With DFT-LDA, we obtain for ordered GaP<sub>0.25</sub>As<sub>0.25</sub>Sb<sub>0.5</sub> (space group I-4, No. 82) an average volume per atom of 24.1 Å^3/atom. Calculations on TeO<sub>2</sub> (space group C2, No. 5) with RPA@r²SCAN (remark: doubtful: it includes the strain energy of another functional's geometry) yield an E<sub>form</sub> of -1.05 eV per atom. In experiments on TeO2 (P43212), the formation enthalpy is -321.6 kJ/mol (combustion calorimetry). Calculations on BiTaNa<sub>2</sub>O<sub>6</sub> (space group R3, No. 146) with mBJ yield a directionally averaged hole effective mass (harmonic mean) of 3.313 m_e. Calculations on KCsS (space group R-3m, No. 166) with HSE06 hybrid DFT yield an average volume per atom of 39.9 Å^3/atom. Calculations on CdSrCs<sub>2</sub>Cl<sub>6</sub> (space group Fm-3m, No. 225) with PET-MAD-S 1.6+D3(BJ) (machine-learned potential) (remark: without LO-TO splitting) yield a highest Γ-point phonon frequency of 292 cm^-1. With DFT-LDA, we obtain for BiCs<sub>2</sub>OF<sub>5</sub> (space group I4mm, No. 107) an E<sub>form</sub> of -2.22 eV per atom. With DD-RSH-CAM, we obtain for Hf2N2Se (space group C2/m) a calculated band gap of 1.52 eV. Calculations on Ag<sub>4</sub>PtCu (space group C2/m, No. 12) with r²SCAN+SOC yield an average volume per atom of 16.0 Å^3/atom. Calculations on TiV3Mo2C3 (space group P3m1) with HSE06 hybrid DFT yield a density of electronic states g(E) within roughly 0.2 eV on either side of the Fermi level of 0.404 states/eV per atom. With B3PW91, we obtain for ordered CdS<sub>0.4</sub>Se<sub>0.2</sub>Te<sub>0.4</sub> (space group R3m, No. 160) a calculated direct gap E<sub>g</sub>,dir of 1.156 eV. With SevenNet-l3i5 (machine-learned potential), we obtain for WCdBa<sub>2</sub>O<sub>6</sub> (space group I4/m, No. 87) an average volume per atom of 15.3 Å^3/atom. With DFT-LDA, we obtain for BeHgZn2S4 (space group R3m) (-0.75% uniaxial strain along [1-100]) a calculated band gap of 0.82 eV. With r2SCAN meta-GGA, we obtain for Ti3N4 (space group C2/m) a ρ<sub>calc</sub> of 4.439 g/cc, a ⟨d<sub>NN</sub>⟩ of 2.006 Å, a cell length a of 9.861 Å, a length of lattice vector b of 2.977 Å, a unit-cell parameter c of 5.244 Å and a β angle of the conventional unit cell of 104.1 °. With PET-OMAD-S+D3(BJ) (machine-learned potential), we obtain for zinc-blende InSb (space group F-43m, No. 216) ((001) biaxial strain, ε = +1%) a κ<sub>l</sub>,avg (300 K) of 13.23 W/mK, a basal-plane (⊥ c) lattice thermal conductivity at room temperature of 13.28 W/mK, a lattice thermal conductivity in the c direction at room temperature of 13.15 W/mK and a lattice thermal conductivity (κ<sub>xx</sub> + κ<sub>yy</sub> + κ<sub>zz</sub>)/3 at room temperature with one isotope per element of 13.32 W/mK. Measurements on unstrained InSb (F-43m) find a thermal conductivity of 0.17 W/(cm K) (273 K). Measurements on unstrained InSb (sphalerite, F-43m) find a thermal conductivity of 16 W/(m K) (300 K). Measurements on unstrained InSb (zincblende, F-43m) find a thermal conductivity of 18 W/(m K) (298 K). Calculations on Mg6TiO8 (space group Fm-3m) (+0.75% uniaxial strain along [001]) with SevenNet-0 (machine-learned potential) yield an average volume per atom of 10.4 Å^3/atom. Calculations on Fe<sub>3</sub>SnGe<sub>2</sub> (space group P6/mmm, No. 191) (ε_[11-20] = -1%, uniaxial) with DFT (PBEsol) yield an average volume per atom of 14.5 Å^3/atom.